Simulation summary

* (10-10)-oriented intermetallic Sc3IrRh2Sn3 surface [#189], thickness t = 6.4 Å: LDA theoretical VBM–CBM gap 0.00 eV
* (10-10)-oriented intermetallic Fe7Co2 surface [#164], thickness t = 6.9 Å: HSE03 N(E) within ~0.2 eV of EF 0.248 states/eV per atom, spin polarization near the Fermi level -13.46 %, highest spin moment of any atom 3.260 μ_B
* tetragonal perovskite NbSrO3 [#140], neutral vacant Nb site (VNb), 30-atom cell, chemical potentials of the pure elements: optB88-vdW (remark: doubtful: it includes the strain energy of another functional's geometry) formation energy 3.24 eV
* 1T-NbS2 [P-3m1], Ru substituting for Nb, 1 in 9: rVV10 N(E) within ~0.4 eV of EF 0.431 states/eV per atom
* intermetallic Ti5Pt3 [#193], neutral vacant Ti site (VTi) (15-fold site), 32-atom supercell: PBEsol N(E) within ~0.4 eV of EF 1.165 states/eV per atom
* intermetallic Ba4SrAu [#11], Pd replacing Au (PdAu), on 1 of 4 sublattice sites: LDA (remark: doubtful: it includes the strain energy of another functional's geometry) substitution energy -0.13 eV
* gadolinium aluminate perovskite, As replacing Al (AsAl), on 1 of 8 sublattice sites: HSE06 (remark: doubtful) theoretical largest eigenvalue gap in the neighborhood of the Fermi level 4.560 eV [lab value: undoped GdAlO3 (Pnma): optical gap = 7.08 eV (host exciton energy)]
* cobalt aluminum silicide (Co2AlSi2) [#164]: SCAN+rVV10 N(E) within ~0.4 eV of EF 0.318 states/eV per atom
* perovskite SrIrO3 [Pnma]: r²SCAN a 5.608 angstrom, lattice parameter b 7.866 angstrom, lattice parameter c 5.567 angstrom, mass density 8.868 g/cm3, average distance from each atom to its closest neighbor 2.099 angstrom, shortest nearest-neighbor distance 2.013 angstrom [lab value: a = 5.591, b = 7.882, c = 5.562 Å (orthorhombic perovskite (GdFeO3-type), powder, diffraction, on the paper's own axes)]
* Sn4GeSi7 [#1], Ga replacing Sn (GaSn) (site 2 of 4), on 1 of 12 sublattice sites: PBEsol substitution energy -0.33 eV
* barium magnesium lanthanum oxide (BaMgLa2O5) [#71], K replacing Ba (KBa), on 1 of 5 sublattice sites: MS1 (remark: doubtful: it includes the strain energy of another functional's geometry) substitution energy 3.79 eV
* Cu3AsS4 [#215], Ge replacing As (GeAs), on 1 of 4 sublattice sites: PBEsol N(E) within ~0.4 eV of EF 0.403 states/eV per atom
* (100)-oriented TiCs2ClBr5 surface [#107], thickness t = 7.5 Å: HSE06 ionization potential (IP) 7.16 eV
* (010)-oriented intermetallic La3Ag3In surface [#2], thickness t = 11.2 Å: HSE06 N(E) within ~0.2 eV of EF 0.829 states/eV per atom
* magnesium vanadium sulfide (MgV4S8) [#216]: PBEsol+DMFT largest long-lived d-shell local moment in the paramagnetic state 0.846 μ_B, largest instantaneous d-electron local moment 1.946 μ_B
* intermetallic TaMoRuPt [#47]: PBEsol V/N 15.1 Å^3/atom
* W3TaSSe7 [#8]: LDA (remark: doubtful: the cell's symmetry or starting geometry may have kept it from a lower structure) N(E) within ~0.4 eV of EF 0.278 states/eV per atom
* Zn2Ge2SbAs3 [#5]: PBEsol transverse elastic wave velocity in the polycrystal 2.561 km/s, Debye temperature from elastic constants 294.8 K
* scandium indium aluminum nitride (Sc3InAl3N7) [#8], neutral interstitial O (O(i)), 42-atom cell, chemical potentials of the pure elements: r²SCAN formation energy 0.10 eV
* La4GeAs2 [#122], Al replacing As (AlAs), on 1 of 8 sublattice sites: SevenNet-l3i5 (machine-learned potential) substitution energy 2.70 eV
* BaCa2Mg9 [C2/m]: r²SCAN N(E) within ~0.4 eV of EF 0.588 states/eV per atom
* (001)-oriented thallium astatide surface [#225], thickness t = 10.5 Å: r²SCAN ionization potential (IP) 5.33 eV
* Sr5SSe4 [I4/mmm], (100) surface, 8.7 Å film: r²SCAN EA 1.86 eV
* barium zinc chromium oxide (BaZnCr2O8) [#148], neutral Zn-on-Cr antisite defect (ZnCr), 36-atom cell, chemical potentials of the pure elements: HSE06 formation energy 8.30 eV